Simulation summary

With DFT-PBEsol, we obtain for trigonal CdHgSTe in P3m1, No. 156 ((0001)-plane biaxial strain: -1.5%, cell clamped out of plane) an E(ε) − E(0) of 4.918 meV/atom and a mean biaxial stress (tension positive) of -1.692 GPa.

Calculations on TaNiGe2 in I4/mmm with SCAN yield a DOS within ~0.2 eV of E<sub>F</sub> of 0.780 states/eV per atom and a Fermi velocity averaged over the Fermi surface of 3.034 10⁵ m/s.

With PET-MAD-S 1.6 (machine-learned potential), we obtain for tetragonal LiPbP in P4<sub>2</sub>/mmc, No. 131 a volume of 26.2 Å3/atom.

With DFT-PBE, we obtain for trigonal TiVMoN<sub>3</sub> in P3m1, No. 156 (external pressure of 3 GPa) a unit cell dimension a of 2.941 Å, a lattice parameter c of 7.524 Å, a mass density of 6.978 g/cm3, a ⟨d<sub>NN</sub>⟩ of 2.086 Å, a shortest center-to-vertex distance in the V coordination polyhedron of 2.032 Å and a maximum distance from V to its first-shell neighbors of 2.107 Å.

With DFT-PBEsol, we obtain for tetragonal Ba<sub>2</sub>MgCl<sub>4</sub>I<sub>2</sub> in I4/mmm, No. 139 (remark: doubtful) a conduction-band effective mass of 0.42 m0.

Calculations on orthorhombic Mn<sub>2</sub>IrCu in Pmmm, No. 47 (uniaxial strain ∥ [100]: -1.2%) with DFT-PBE yield a volume of 13.0 Å3/atom.

With DFT-PBE, we obtain for trigonal EuSnN<sub>2</sub> in P3m1, No. 156 a Fermi velocity averaged over the Fermi surface of 0.867 10⁵ m/s and a largest single-site spin moment (m<sub>max</sub>) of 6.336 Bohr magnetons.

With B3LYP, we obtain for rhombohedral LiMnF<sub>3</sub> in R-3, No. 148 (ε<sub>biax</sub> = -1.5% in the (11-20) plane) a magnetic moment per atom of 0.00 μB per atom.

Calculations on cubic ordered Cd<sub>0.75</sub>Zn<sub>0.25</sub>Te in P-43m, No. 215 with DFT (LDA) yield a volume of 31.8 Å3/atom.

Calculations on Sc3PbC in Pm-3m with DFT-PBEsol yield a volume of 18.3 Å3/atom.

With DFT-PBEsol, we obtain for HfWO4 in P4/mmm an E<sub>f</sub> of -2.54 eV per atom.

With optB88-vdW, we obtain for A-type lutetium oxide in P-3m1, No. 164 a calculated E<sub>g</sub> of 3.81 eV. Measurements on Lu2O3 (Ia-3) find a band gap of 5.5 eV (optical edge).

With DFT-PBEsol, we obtain for trigonal Zr<sub>2</sub>WMo<sub>3</sub>N<sub>6</sub> in P3m1, No. 156 ((11-20)-plane biaxial strain: +2%, cell clamped out of plane) a DOS within ~0.4 eV of E<sub>F</sub> of 0.390 states/eV per atom, an E(ε) − E(0) of 20.40 meV/atom and a mean biaxial stress (tension positive) of 15.22 GPa.

Calculations on monoclinic ordered Hf<sub>0.5</sub>Zr<sub>0.5</sub>N in C2/m, No. 12 (uniaxial strain ∥ [001]: -1.5%) with DFT-PBE yield a DOS within ~0.2 eV of E<sub>F</sub> of 0.266 states/eV per atom, an E(ε) − E(0) of 3.762 meV/atom and a uniaxial tensile stress (negative in compression) of -6.693 GPa.

With PET-OMAD-S (machine-learned potential), we obtain for tetragonal Ti<sub>2</sub>CuAl in P4/mmm, No. 123 a B<sub>0</sub> of 112 GPa.

With PBE+D3(BJ), we obtain for monoclinic NbSe<sub>2</sub>Br<sub>2</sub> in C2/m, No. 12 (ε<sub>biax</sub> = +2.4% in the (001) plane) a maximum distance from Br to its first-shell neighbors of 2.792 Å and an out-of-plane strain normal to (001) of -1.267 %.

Calculations on O3-NaRuO<sub>2</sub> (uniaxial strain ∥ [0001]: -4.5%) with DFT-PBE (remark: without LO-TO splitting) yield a highest phonon wavenumber at q = 0 (without LO–TO splitting) of 443 cm^-1.

Calculations on trigonal ordered Ge<sub>0.5</sub>Si<sub>0.5</sub>C in P3m1, No. 156 (ε<sub>biax</sub> = +2.4% in the (11-20) plane) with DFT-PBEsol (remark: without LO-TO splitting) yield a highest phonon wavenumber at q = 0 (without LO–TO splitting) of 745 cm^-1.

With r2SCAN+rVV10, we obtain for monoclinic Sn<sub>2</sub>GeSiO<sub>8</sub> in Pm, No. 6 ((001)-plane biaxial strain: +1.5%, cell clamped out of plane) a hole conductivity effective mass (directional harmonic mean) of 1.621 m0.

With DFT-PBEsol, we obtain for cubic cesium lead iodide in Pm-3m, No. 221 a mass density of 4.935 g/cm3, a ⟨d<sub>NN</sub>⟩ of 3.376 Å, a unit cell dimension a of 6.236 Å and a mean distance between the lead site and the 6 closest atoms of 3.118 Å. As measured, it has a = 6.289 Å (cubic perovskite).

Calculations on Cd2SnZnO4 in Pmm2 (-1.5% uniaxial strain along [001]) with PBE+D3(BJ) yield a maximum distance from Cd to its first-shell neighbors of 2.234 Å.

With PET-OMAD-S (machine-learned potential), we obtain for tetragonal Ba<sub>2</sub>ZrTiO<sub>6</sub> in P4/mmm, No. 123 (-3% strain along the [110] axis, no transverse cell relaxation) an E(ε) − E(0) of 12.77 meV/atom and a uniaxial tensile stress (negative in compression) of -10.62 GPa.

With r2SCAN+D3(BJ), we obtain for a sheet of Hf4SSeTe6 (on the lattice of Mo4SSeTe6) a DOS within ~0.2 eV of E<sub>F</sub> of 0.388 states/eV per atom.

Calculations on MnFeNi6 in P4/mmm (+1.6% uniaxial strain along [001]) with DFT-PBE yield a unit cell dimension a of 3.539 Å, a lattice parameter c of 7.229 Å, a mass density of 8.489 g/cm3, a ⟨d<sub>NN</sub>⟩ of 2.503 Å, a shortest center-to-vertex distance in the Ni coordination polyhedron of 2.503 Å and a maximum distance from Ni to its first-shell neighbors of 2.552 Å.